TiSTe, sheet, -2% biaxial strain in its plane by SevenNet-l3i5 (machine-learned potential) => energy relative to the unstrained cell 4.802 meV/atom, mean in-plane stress, positive in tension -1.050 N/m
Bi3V3N8 (space group Pm), +1.2% uniaxial strain along [100] by GGA-PBE => hole mass (harmonic mean over directions) 0.757 m_e, energy relative to the unstrained cell 0.268 meV/atom, uniaxial stress, positive in tension 0.546 GPa
Nb2CSi (space group R-3m), at 5 GPa by RPBE => calculated band gap 0.0 eV
GeSi7 (space group P-43m), (001) in-plane biaxial strain of -3.6% by GGA-PBEsol (remark: without LO-TO splitting) => top optical phonon 516 cm-1
cubic Ag2O, (110) in-plane biaxial strain of -1.6% by GGA-PBEsol => lowest optical phonon at the zone centre (negative if imaginary) 42.95 cm⁻¹
Sn2In2AuSb (space group R3m) by PET-MAD-S 1.6 (machine-learned potential) (remark: without LO-TO splitting) => top optical phonon 135 cm-1
TiZrHfN3 (space group Imm2), (001) in-plane biaxial strain of -1.6% by PET-MAD-S 1.6 (machine-learned potential) => energy relative to the unstrained cell 8.201 meV/atom, mean in-plane stress, positive in tension -7.502 GPa
γ-InSe (space group R3m) by PBE+D3(BJ) (remark: without LO-TO splitting) => top optical phonon 222 cm-1; vs experiment: highest zone-centre phonon 227 cm⁻¹ (gamma (layered), Raman)
hcp Fe (space group P63/mmc), +2.25% biaxial strain in the (10-10) plane, other dimensions held by SevenNet-0 (machine-learned potential) => lowest optical phonon at the zone centre (negative if imaginary) 113.8 cm⁻¹
L12 Pd3Ni by GGA-PBEsol (remark: without LO-TO splitting) => top optical phonon 242 cm-1
La2Co2O3Se2 (space group I4/mmm), spins alternating (101) planes by GGA-PBEsol => volume 15 Å³/atom; vs experiment: La2Co2O3Se2 (I4/mmm): volume 16.73 Å³/atom (10 K, diffraction)
In3GaSe3S (space group P3m1) by PBEsol+D3 => calculated smallest direct gap 0.392 eV
Sn2InNi (space group P-6m2) by DFT-LDA => volume 21 Å³/atom
MoWO6 (space group P21), uniaxial strain ∥ [100]: +0.75% by GGA-PBEsol (remark: doubtful: the cells may differ in a second way, such as a distortion that only some of them made, so their differences needn't come from the stated change) => mean electron mass 0.45 m_e
FeB-type HfSi (space group Pnma) by optB88-vdW (remark: doubtful: it includes the strain energy of another functional's geometry) => energy of formation -0.7 eV/atom; vs experiment: formation enthalpy -34 kcal/mol (298 K, listed as formation energy)
TiSiO4 (space group C2), (100) in-plane biaxial strain of +1% by GGA-PBE => lattice constant a 9.200 Å, lattice constant b 5.340 Å, lattice constant c 9.382 Å, density 2.017 g/cm³, mean distance to the nearest neighbour 1.706 Å, shortest distance from Ti to its first shell of neighbours 1.815 Å